tetragonal Sc3V3Tl2C2 (space group P-4m2), +1% biaxial strain parallel to (110) / DFT-PBE / lattice constant a 4.353 Å / unit cell dimension c 8.658 Å / ρ 7.293 g/cm^3 / mean NN distance 2.318 Å / min. Sc–1NN distance 2.177 Å / longest center-to-vertex distance in the Sc coordination polyhedron 2.274 Å
tetragonal BaSrHf2O6 (space group P4/mmm), -1.6% biaxial strain parallel to (110) / DFT-PBEsol / lattice constant a 4.115 Å / unit cell dimension c 8.117 Å / ρ 8.193 g/cm^3 / mean NN distance 2.202 Å / min. O–1NN distance 2.005 Å / longest center-to-vertex distance in the O coordination polyhedron 2.058 Å
orthorhombic V5MnO9F3 (space group Amm2) / PBE+U / lattice constant a 9.188 Å / unit cell dimension b 6.327 Å / unit cell dimension c 7.049 Å
tetragonal SiGe3 (space group P-4m2), +3.6% biaxial strain parallel to (001) / DFT-PBEsol / lattice constant a 4.121 Å / unit cell dimension c 5.439 Å / ρ 4.422 g/cm^3 / mean NN distance 2.460 Å / min. Ge–1NN distance 2.451 Å / longest center-to-vertex distance in the Ge coordination polyhedron 2.487 Å
cubic Ho4CoAl12 (space group Im-3m) / DFT-PBE / lattice constant a 8.560 Å
orthorhombic Hf2ZrNbO8 (space group Pmm2), -0.8% biaxial strain parallel to (001) / DFT-PBEsol / lattice constant a 3.533 Å / unit cell dimension b 7.064 Å / unit cell dimension c 5.122 Å / ρ 8.691 g/cm^3 / mean NN distance 2.049 Å / min. Nb–1NN distance 2.019 Å
KLaZr2O6 (space group Pmm2) / DFT-r2SCAN / lattice constant a 4.114 Å / unit cell dimension b 8.330 Å / unit cell dimension c 4.147 Å / ρ 5.334 g/cm^3 / mean NN distance 2.190 Å
monoclinic CuCo2AlO4 (space group C2/m), -1.5% biaxial strain parallel to (001) / DFT-PBEsol / lattice constant a 11.33 Å / unit cell dimension b 2.794 Å / unit cell dimension c 4.948 Å / ρ 5.817 g/cm^3 / mean NN distance 1.858 Å / min. Al–1NN distance 1.842 Å
cubic Sr2FeMoO6, pressure: 2 GPa / DFT-PBEsol (remark: doubtful) / lattice constant a 7.825 Å / ρ 5.864 g/cm^3 / average distance from the Fe site to its 6 nearest neighbors 1.992 Å; vs experiment: Sr2FeMoO6 (double perovskite, Fm-3m) at ambient pressure: a = 7.888 Å; Sr2FeMoO6 (double perovskite, P4/mmm) at ambient pressure: density 5714 kg/m³
rhombohedral Fe2O3 (space group R-3c), +3% biaxial strain parallel to (0001) / DFT-PBEsol / lattice constant a 4.853 Å / unit cell dimension c 12.75 Å / ρ 6.117 g/cm^3 / mean NN distance 1.894 Å / min. Fe–1NN distance 1.894 Å / longest center-to-vertex distance in the Fe coordination polyhedron 1.953 Å; vs experiment: unstrained Fe2O3 (hexagonal, R-3c): density 5.24 g/cm³
tetragonal Ti7C3N4 (space group I4mm), +2% biaxial strain parallel to (001) / DFT-PBEsol / lattice constant a 3.059 Å / unit cell dimension c 29.49 Å / ρ 5.142 g/cm^3 / mean NN distance 2.096 Å / min. Ti–1NN distance 2.079 Å / longest center-to-vertex distance in the Ti coordination polyhedron 2.163 Å
monoclinic GeSi3 (space group P2/m), +0.8% biaxial strain parallel to (001) / DFT-PBEsol / lattice constant a 6.441 Å / unit cell dimension b 3.909 Å / unit cell dimension c 6.667 Å / ρ 3.104 g/cm^3 / mean NN distance 2.366 Å / min. Ge–1NN distance 2.397 Å
orthorhombic PrNiP4 (space group Pbam) / DFT-PBE / lattice constant a 7.502 Å / unit cell dimension b 16.84 Å / unit cell dimension c 3.721 Å
orthorhombic TaNbSe5 (space group Amm2) / DFT-PBEsol / lattice constant a 4.959 Å / unit cell dimension b 5.103 Å / unit cell dimension c 15.26 Å / ρ 5.751 g/cm^3 / mean NN distance 2.491 Å / min. Se–1NN distance 2.453 Å
TaSSe, nanosheet / DFT-PBE / lattice constant a 3.407 Å / mean NN distance 2.525 Å / out-of-plane distance between the outermost atoms 3.236 Å / min. Ta–1NN distance 2.478 Å / longest center-to-vertex distance in the Ta coordination polyhedron 2.618 Å
trigonal LaLuO3 (space group P3m1), pressure: 8 GPa / DFT-PBE / lattice constant a 3.719 Å / unit cell dimension c 5.789 Å / ρ 8.666 g/cm^3 / mean NN distance 2.252 Å / min. La–1NN distance 2.309 Å / longest center-to-vertex distance in the La coordination polyhedron 2.592 Å
monoclinic Cr3Ru3P2 (space group Pm), +2% biaxial strain parallel to (010) / DFT-PBEsol / lattice constant a 4.937 Å / unit cell dimension b 2.756 Å / unit cell dimension c 7.433 Å / ρ 8.556 g/cm^3 / mean NN distance 2.359 Å / min. Cr–1NN distance 2.298 Å
NaAgCl2 (space group P-3m1), -2.25% biaxial strain in the (0001) plane / DFT-PBEsol / lattice constant a 3.846 Å / unit cell dimension c 19.36 Å / ρ 4.055 g/cm^3 / mean NN distance 2.740 Å / min. Cl–1NN distance 2.719 Å / longest center-to-vertex distance in the Cl coordination polyhedron 2.770 Å
monoclinic HfPtTe4 (space group P2/m), pressure: 4 GPa / r2SCAN+D3(BJ) / lattice constant a 5.986 Å / unit cell dimension b 3.951 Å / unit cell dimension c 6.619 Å / ρ 9.379 g/cm^3 / mean NN distance 2.740 Å / min. Te–1NN distance 2.676 Å
MgCu2-type BaRh2 / DFT-PBEsol / lattice constant a 7.761 Å / ρ 9.752 g/cm^3 / mean NN distance 2.902 Å; vs experiment: a = 7.852 Å (C15)
TaVN2 (space group Pmm2), -2% uniaxial strain along [100] / DFT-PBE / lattice constant a 2.733 Å / unit cell dimension b 2.878 Å / unit cell dimension c 4.941 Å / ρ 11.10 g/cm^3 / mean NN distance 2.130 Å / min. N–1NN distance 2.114 Å
Ag (space group Fm-3m), at 2.5 GPa / DFT-PBE / lattice constant a 4.112 Å / ρ 10.31 g/cm^3 / mean NN distance 2.907 Å / min. Ag–1NN distance 2.907 Å / longest center-to-vertex distance in the Ag coordination polyhedron 2.907 Å / volume change -2.561 %; vs experiment: Ag (Fm-3m) at ambient pressure: density 10.5 g/cm³ (pure); Ag (fcc, Fm-3m) at ambient pressure: a = 4.085 Å
monoclinic AlB3N4 (space group Pm), -1% [100] uniaxial strain / rev-vdW-DF2 / lattice constant a 4.427 Å / unit cell dimension b 2.634 Å / unit cell dimension c 5.217 Å / ρ 3.172 g/cm^3 / mean NN distance 1.542 Å / min. Al–1NN distance 1.820 Å
SrFeO2 (space group P4/mmm) / DFT-PBEsol / lattice constant a 3.850 Å / unit cell dimension c 3.475 Å / ρ 5.656 g/cm^3 / mean NN distance 2.092 Å; vs experiment: a = 3.991, c = 3.475 Å (diffraction)